Calculations on walstromite (BaCa₂Si₃O₉) with r2SCAN+U ΔSCF, scaled to measurement yield an estimated energy of Ce³⁺'s lowest 4f-5d absorption of 3.73 eV.

With PBEsol ΔSCF, scaled to measurement, we obtain for tetragonal BaO₂ an estimated energy of Ce³⁺'s lowest 4f-5d absorption of 3.35 eV.

With PBEsol ΔSCF, scaled to measurement, we obtain for NaLuS2 (R-3m) an estimated energy of Ce³⁺'s lowest 4f-5d absorption of 2.52 eV.

With r2SCAN+U ΔSCF, scaled to measurement, we obtain for Ba1 Cd1 Cl4 (I4₁/a) an estimated energy of Ce³⁺'s lowest 4f-5d absorption of 3.81 eV.